| formula | symmetry | system | theory | result | experiment |
|---|---|---|---|---|---|
| β-trisilicon tetranitride | - | - | PBEsol | formation energy -1.35 eV/atom | formation enthalpy -828 kJ/mol (powder, 298.15 K, fluorine combustion calorimetry) |
| Ti5SiN8 | I-4 | Sb substituting for Ti (site 1 of 2), 1 in 10 | r2SCAN | calculated widest gap near the Fermi level 1.631 eV; calculated gap between filled and empty levels 0.000 eV | - |